Calculated properties

With DFT (PBEsol), we obtain for Co3Pt4Fe (P-4m2) (+1.5% biaxial strain in the (001) plane) an out-of-plane strain normal to (001) of -1.761 %.
With GW (G0W0@PBE), we obtain for Na3SbS4 (I-43m) (+2.25% shear strain between [001] and [110]) a calculated VBM–CBM gap of 3.37 eV.
Calculations on GaMn2B2 (Cmmm) with DFT (PBE) yield a heat of formation of -0.31 eV atom⁻¹.
Calculations on FePd (P63/mmc) with DFT (PBEsol) yield a volume per atom of 13.2 Å³ per atom.
With SevenNet-0 (machine-learned potential), we obtain for Ni2PdIrSi4 (Pm) (remark: doubtful: it relaxed to a cell whose proportions differ from the given one's by over 8%) a softest optical mode frequency at q = 0 (negative if unstable) of 82.12 cm⁻¹.
With DFT (PBE), we obtain for Ti2BiKO6 (Amm2) a calculated VBM–CBM gap of 2.60 eV. In the lab, K0.5Bi0.5TiO3 (alloy, P4mm) shows an optical gap of 3.01 eV (ceramic, direct, (αhν)^2 plot, UV-visible Tauc plot).
Calculations on SnCdCu2O4 (C2/m) with DFT (PBE) yield a cell length a of 11.92 Å, a lattice parameter b of 3.293 Å, a lattice constant c of 5.987 Å, a density of 6.065 g cm⁻³, an average distance from each atom to its closest neighbor of 1.944 Å and a conventional unit-cell parameter β of 100.5 degrees.
Calculations on monoclinic AlNbO4 (C2/m) (-4.5% biaxial strain in the (001) plane) with r2SCAN+rVV10 yield a volume per atom of 11.0 Å³ per atom.
Calculations on Ni2CoFe (Pmma) (on the lattice of FePtNi2) with DFT (PBEsol) (remark: doubtful) yield a D(E) averaged from about 0.2 eV below to about 0.2 eV above EF of 0.877 states/eV per atom.
With LDA (VWN), we obtain for Ga2AlScO6 (R3) a me* of 0.38 m_0.
Calculations on ordered Ge0.5Si0.5C (P3m1) (+3.6% biaxial strain in the (11-20) plane) with DFT (r2SCAN) (remark: without LO-TO splitting) yield a highest Γ-point phonon frequency of 734 cm⁻¹.
Calculations on ordered Na0.5Li0.5S (P6_3/mmc) (+2.25% biaxial strain in the (0001) plane) with DFT (LDA) yield a hole effective mass (harmonic mean over directions) of 0.687 m_0, a ΔE vs. the undeformed cell of 4.429 meV/atom and a mean in-plane stress σ∥ (positive = tensile) of 1.754 GPa.
Calculations on AlBN2 (Cmm2) with hybrid DFT (HSE06) yield a calculated smallest direct gap of 3.635 eV.
With SevenNet-l3i5 (machine-learned potential), we obtain for Pd3GaBiS2 (R-3m) (+3% biaxial strain in the (10-10) plane) a ΔE vs. the undeformed cell of 4.463 meV/atom and a mean in-plane stress σ∥ (positive = tensile) of 1.086 GPa.
Calculations on Si (C2/m) with modified Tersoff (force field) yield a Voigt–Reuss–Hill shear modulus of 33.48 GPa, a polycrystalline Young's modulus (Hill) of 89.30 GPa, a Hill-averaged Poisson ratio of 0.334, an empirically estimated Vickers hardness of 5.055 GPa, a longitudinal wave speed cL in a polycrystal of 7.761 km s⁻¹ and a transverse sound velocity vt of the polycrystalline aggregate of 3.877 km s⁻¹. In the lab, Si (Fd-3m) shows a shear modulus of 66.5 GPa, a longitudinal speed of sound of 8.429 km/s and a transverse speed of sound of 5.32 km/s (298 K, quasi-isotropic). In the lab, Si (diamond, Fd-3m) shows a Knoop hardness of 1150 kgf/mm² (300 K). In the lab, Si (phase not stated) shows a Young's modulus of 160 GPa (membrane material) and a Poisson's ratio of 0.22 (isotropic average).
Calculations on NbYO4 (P2_1/c) (+2.4% biaxial strain in the (001) plane) with DFT (r2SCAN) (remark: doubtful) yield a ΔE vs. the undeformed cell of 12.57 meV/atom.
Calculations on VMnSr2O5 (Ima2) with PBE+U yield a maximum site-projected spin moment of 4.330 μ_B.
With PET-MAD-S 1.6 (machine-learned potential), we obtain for TaHfC2 (Pm) a volume per atom of 11.7 Å³ per atom.
Calculations on MgCdSe2 (P3m1) with PET-OMAD-S (machine-learned potential) yield a C44 of 11.03 GPa.
Calculations on Cs2AgAsCl6 (Fm-3m) (on the lattice of Cs2AgSbCl6) with DFT (PBE) (remark: without LO-TO splitting) yield a highest Γ-point phonon frequency of 226 cm⁻¹.
With DFT (r2SCAN), we obtain for β′-AgMg a C44 of 55.01 GPa, a Hill-averaged Poisson ratio of 0.301, a longitudinal wave speed cL in a polycrystal of 4.340 km s⁻¹, a transverse sound velocity vt of the polycrystalline aggregate of 2.315 km s⁻¹ and a Debye temperature from elastic wave velocities of 294.0 K. In experiments on AgMg (Pm-3m), the C44 is 48 GPa (B2, single crystal, 298 K).
Calculations on Co10ZrCa (P6/mmm) with DFT (r2SCAN) yield a D(E) averaged from about 0.4 eV below to about 0.4 eV above EF of 1.015 states/eV per atom, a near-EF spin polarization of -67.69 % and a maximum site-projected spin moment of 1.842 μ_B.
Calculations on WLaAs3 (R-3c) with DFT (PBEsol) yield a density of 8.191 g cm⁻³, an average distance from each atom to its closest neighbor of 2.599 Å, a cell length a of 7.234 Å, a lattice constant c of 14.69 Å and an avg. NN distance at the As site (2 neighbors) of 2.500 Å.
Calculations on AuSbSn2 (P-3m1) with DFT (PBE) yield a calculated VBM–CBM gap of 0.00 eV.